DFT results

silicon(IV) fluoride (SiF4) (space group C2/c) by PET-MAD-S 1.6+D3(BJ) (machine-learned potential) -> mean atomic volume 14 A^3/atom [observed: SiF4 (I-43m): volume = 15.83 Å³/atom (diffraction)]
Ge4SiC3 (space group Pmm2) by rev-vdW-DF2 -> mean atomic volume 18 A^3/atom
GaZr6N (space group R-3) by PBEsol -> mean atomic volume 19 A^3/atom
Ga2CuHf (space group Cmcm) by BEEF-vdW -> mean atomic volume 16 A^3/atom
Ga2InSe4 (space group P-42m) by r²SCAN -> mean atomic volume 28 A^3/atom
BaSr4Mg4 (space group I4/mmm) by PBEsol -> mean atomic volume 39 A^3/atom
ZnCuPdLa (space group R3m), -1% (0001) biaxial strain by r²SCAN -> mean atomic volume 20 A^3/atom
epsilon-bismuth sesquioxide (space group Pccn), uniaxial strain ∥ [100]: +2% by SevenNet-0+D3(BJ) (machine-learned potential) -> mean atomic volume 17 A^3/atom [observed: unstrained Bi2O3 (Pccn): volume = 17.62 Å³/atom (293 K, diffraction)]
Ni3CoMgO8 (space group R-3m) by HISS -> mean atomic volume 10 A^3/atom
Sr4GaSi3 (space group Pmm2) by r²SCAN -> mean atomic volume 29 A^3/atom
Ni6CoFe (space group P4/mmm) by LDA -> mean atomic volume 10 A^3/atom
Pt7Cr (space group I4/mmm), uniaxial strain ∥ [001]: -1.5% by SevenNet-l3i5 (machine-learned potential) -> mean atomic volume 15 A^3/atom
Mn3ZnC2 (space group P63/mmc), spins alternating (11-20) planes by PBEsol -> mean atomic volume 10 A^3/atom
Sn2IrCa (space group Cmcm) by r²SCAN -> mean atomic volume 22 A^3/atom
Ag4FeLu5 (space group P4/mmm) by PBEsol -> mean atomic volume 21 A^3/atom
β-plumbic oxide, +0.5% (110) biaxial strain by MACE-MPA-0 (machine-learned potential) -> mean atomic volume 15 A^3/atom [observed: unstrained PbO2 (P42/mnm): volume = 13.88 Å³/atom (diffraction)]
FeCaOTe (space group P2_1/m), -1% (001) biaxial strain by PBEsol -> mean atomic volume 19 A^3/atom
Sn3Co2 (space group P6_3/mmc) by PET-OMat-S (machine-learned potential) -> mean atomic volume 19 A^3/atom
TaPt2Al3 (space group P4/mmm) by PBEsol -> mean atomic volume 15 A^3/atom
WCuS4 (space group P2/c), at 2 gigapascals by r²SCAN -> mean atomic volume 18 A^3/atom
Rh3Mn2Ge (space group P-3m1), at 6 gigapascals by MACE-MPA-0 (machine-learned potential) -> mean atomic volume 14 A^3/atom
Ta3B4 (space group Immm) by PBEsol -> mean atomic volume 10 A^3/atom [observed: volume = 10.30 Å³/atom (diffraction)]
dry ice (carbon dioxide), at 0.5 gigapascals by r2SCAN+D3(BJ) -> mean atomic volume 13 A^3/atom [observed: CO2 (Pa-3) at ambient pressure: volume = 14.82 Å³/atom (150 K, diffraction)]
GeAs2Te4 (space group R-3m), +1% (0001) biaxial strain by rev-vdW-DF2 -> mean atomic volume 28 A^3/atom